Crystal & Space group & Case & Functional & Remark & Result & lab value \\
\hline
HfNi2Si2 & #139 & (100)-oriented surface, slab thickness = 3.8 Å & DFT (PBE) & - & density of states within about 0.2 eV of the Fermi level 0.564 states/eV per atom & - \\
InGaN2 & I-42d & - & DFT (PBE) & - & calculated band gap 0.31 eV & In0.5Ga0.5N (alloy, wurtzite, P63mc): band gap = 1.75 eV (film, 295 K, optical absorption) \\
B2O7SrTiY & #146 & - & DFT (PBE) & doubtful: it includes the strain energy of another functional's geometry & energy of mixing from SrTi2B2O7 and SrY2B2O7 in the R32 structure 9.217 meV/atom & - \\
Nb2C & P-3m1 & - & revPBE & - & density of states within about 0.4 eV of the Fermi level 0.501 states/eV per atom & - \\
YSc3O6 & R3 & Ti substituting for Sc (site 1 of 3), 1 in 12 & DFT (LDA) & - & net spin moment of the cell 1 μB; largest spin moment on one atom 0.806 μB & - \\
AgCu7O4 & #12 & Ag_Cu (q = 0) (site 4 of 4), supercell size: 36 atoms, reference: pure elements & DFT (LDA) & doubtful: it includes the strain energy of another functional's geometry & formation energy 0.43 eV & - \\
Cd2Cl6Mg & #162 & two-dimensional (2D) nanosheet, thickness of 2 layers & r²SCAN+D3(BJ) & doubtful & hole mass (harmonic mean over directions) 1.367 m_e & - \\
zinc-blende SZn & - & Se_S, 1-in-16 replacement & mBJ & - & calculated widest gap near the Fermi level 3.644 eV; calculated gap between filled and empty levels 3.644 eV & undoped SZn (cubic, F-43m): band gap = 3.67 eV (298 K) \\
gamma-InSe & #160 & two-dimensional (2D) nanosheet, thickness of 3 layers & DFT (r2SCAN) & - & electron affinity 4.59 eV & InSe (layered, R3m): electron affinity = 4.45 eV (few layers) \\
FeO3Si & #15 & (001)-oriented surface, slab thickness = 9.9 Å & r²SCAN+rVV10 & - & largest spin moment on one atom 3.453 μB & - \\
InBP2 & R3m & neutral P vacancy (4-fold site), 28-atom cell & DFT (PBEsol) & - & density of states within about 0.4 eV of the Fermi level 0.136 states/eV per atom & - \\
BiSbSeTe2 & #160 & - & PET-MAD-S 1.6+D3(BJ) (machine-learned potential) & without LO-TO splitting & highest zone-center phonon 176 cm⁻¹ & - \\